First-principles data

PBEsol predicts that MnBaSb2 in I4/mmm (under an applied pressure of 2 GPa) has an average volume per atom of 27.7 Å³/atom. Experimentally, MnBaSb2 (I4/mmm) at ambient pressure has a volume of 31.22 Å³/atom (diffraction).

PBE predicts that ordered Si0.5Sn0.5 in F-43m has a formation energy per atom of 0.15 eV/atom.